DFT results

Task: estimate the r2SCAN result for a substitutional N impurity at the C site (N_C) in AlV4C2P (P-6m2) (1-in-8 replacement).
Answer: a-axis lattice constant 2.970 Å, cell length c 11.97 Å, average nearest-neighbor distance at the 6-coordinate dopant site 2.028 Å and relative change in volume per atom -0.202 %

Q: What does rev-vdW-DF2 give for the Mo4WNb (1 0 0) surface (Cmm2) (film thickness 6.3 Å)?
A: The density of states within about 0.2 eV of the Fermi energy is 1.049 states/eV per atom.

Task: estimate the PBEsol result for a substitutional Mo impurity at the Nb site (Mo_Nb) in Zn2Pd3Nb (P4/mmm) (1-in-4 replacement).
Answer: substitution energy 0.71 eV

Task: estimate the HSE06 result for the (100) surface of Zn2SnGeAs4 (I-4) (5.7 Å film).
Answer: mean nearest-neighbour (NN) spacing 2.438 Å, film thickness measured between the outermost atomic centers 6.030 Å and minimum distance between any two atoms 2.399 Å

Task: estimate the PBEsol result for a neutral Ru-on-Al antisite (site 2 of 2) in Ba2RuAlO6 (R-3m) (40-atom cell, from the pure elements) (remark: not the ground state; doubtful).
Answer: formation energy 4.43 eV

Task: estimate the DSH result for a substitutional S impurity at the Se site (S_Se) (next to 3 Cd and 1 Zn) in ZnCd2Se3 (P31m) (1-in-18 replacement).
Answer: calculated widest band gap in the vicinity of the Fermi level 2.306 eV and calculated HOMO-LUMO energy gap ΔEHL 2.306 eV
Measurements on undoped ZnCd2Se3 (alloy, P63mc) find a band gap of 1.99 eV (295 K, photoluminescence).

Task: estimate the HSE06 result for Nb4Sr4BaO15 (P3m1).
Answer: formation energy from the elements -3.08 eV per atom

Q: What does PBEsol give for Sn2Pt2MnLi (P-4m2)?
A: The net magnetic moment μ is 0.60 μB per atom.

Q: What does MS0 give for a neutral Pd vacancy in Pd2Au2AgCu2 (C2/m) (28-atom cell)?
A: The density of states within about 0.4 eV of the Fermi energy is 0.337 states/eV per atom.

Task: estimate the r2SCAN result for the NiBaGe (0 0 1) surface (Cmce) (film thickness 11.6 Å).
Answer: calculated band gap Eg 0.00 eV

Task: estimate the r2SCAN result for WTaAs2 (Amm2).
Answer: mass per unit volume 12.98 g/cc, mean nearest-neighbour (NN) spacing 2.600 Å, a-axis lattice constant 12.82 Å, b lattice parameter 3.362 Å, cell length c 9.160 Å and average distance between W and its 5 nearest neighbours 2.621 Å

Task: estimate the PET-OMat-S (machine-learned potential) result for InAl2Sn3Ba6 (Cm).
Answer: shear modulus (VRH average) 6.45 GPa, polycrystalline Young's modulus (Hill) 16.90 GPa, Γ-point frequency of the computational cell's topmost phonon branch 244.6 cm-1, ΔE_mix vs. R3m Ba2SnAl and R3m Ba2SnIn 2.332 meV per atom, Poisson's ratio (Voigt–Reuss–Hill average) 0.310 and longitudinal wave speed cL in a polycrystal 2.369 km/s